Calculated properties

Vashishta (force field) predicts that moganite (silicon(IV) oxide) (+2% uniaxial strain along [001]) has an atomic volume of 13.0 A^3/atom. In the lab, unstrained SiO2 (C2/c) shows a volume of 12.67 Å³/atom (298 K, diffraction). DFT (PBEsol) gives ZrRuBi (P-62m) (at 2 GPa) an atomic volume of 19.4 A^3/atom. DFT (PBEsol) predicts that Pd2LiBi (Pm-3m) has an atomic volume of 16.6 A^3/atom. r2SCAN+rVV10 gives Sn2BiTaO6 (Pmm2, orthorhombic) an atomic volume of 16.1 A^3/atom. AM05 predicts that layered perovskite KLaTiO4 has an atomic volume of 14.2 A^3/atom. In experiments on it, the volume is 14.20 Å³/atom (298 K, diffraction). DFT (PBEsol) gives RuNiAl2 (P4/mmm, tetragonal) (-2% biaxial strain in the (001) plane) an atomic volume of 12.2 A^3/atom. DFT (PBE) gives caesium hafnium chloride (Fm-3m, cubic) an atomic volume of 34.7 A^3/atom. DFT (PBEsol) predicts that MgZnSe2 (R3m, rhombohedral) has an atomic volume of 24.2 A^3/atom. DFT (PBEsol) gives Cd4CuGaO6 (P2/m) (at 4.5 GPa) an atomic volume of 11.6 A^3/atom. DFT (PBE) gives carborundum (P3m1, trigonal) an atomic volume of 10.8 A^3/atom. In experiments on SiC (R3m), the volume is 10.36 Å³/atom (diffraction). MEAM (force field) gives MnFeNi2 (I-4m2, tetragonal) (remark: not the ground state) an atomic volume of 11.6 A^3/atom. DFT (PBE) predicts that ScAlN2 (P3m1, trigonal) (-1.5% biaxial strain in the (0001) plane) has an atomic volume of 12.4 A^3/atom.